PBE gives monoclinic Al1 Ni1 (C2/m) a mean distance from Al to its 12 nearest neighbours of 2.607 Å and a mean distance from Ni to its 12 nearest neighbours of 2.602 Å.

PBE gives vanadium at the Mo position (next to 8 Al and 4 Cu) in tetragonal Al5 Cu1 Mo2 (P4/mmm) (12.5% V-doped) a density of states within about 0.4 eV of the Fermi level of 0.240 states/eV per atom.

PBE gives the point defect Fe$_\text{Ni}$ in monoclinic Al3 Cu2 Ni1 (P2/m) (1/4 substitution) a density of states within about 0.4 eV of the Fermi level of 0.287 states/eV per atom.

LDA predicts that a sheet of HfSSe (P3m1) (2 layers) (remark: doubtful) has an electron affinity of 5.6 eV.

PBEsol predicts that the (010) surface plane of orthorhombic titanium monoboride (Pnma) (slab thickness = 6.1 Å) has a computed band gap of 0.0 eV. Experimentally, bulk TiB (Pnma) has a band gap of 0 eV (a metal, no gap).

LDA gives the (101) surface plane of tetragonal bismuth oxyselenide (I4/mmm) (slab thickness = 7.4 Å) (remark: doubtful: it includes the strain energy of another functional's geometry) a surface energy of 0.6 J/m².

PBEsol predicts that A15 trivanadium silicide (Pm-3n) has a volume of 13 Å³ per atom. As measured, it has a volume of 13.24 Å³/atom (diffraction).

PBE+D3(BJ) predicts that a sheet of monoclinic ordered Zr$_{0.5}$Ti$_{0.5}$Se$_{2}$ (P2/m) (number of layers: 2) has a work function of 5.3 eV.